DFT results

According to LDA, zinc-blende CdS has a calculated minimum direct band gap of 1.155 eV. Experimentally, it has a band gap of 2.41 eV (cubic).
According to PBE, zinc-blende ZnTe has a calculated minimum direct band gap of 1.105 eV. Measurements on it find a band gap of 2.26 eV.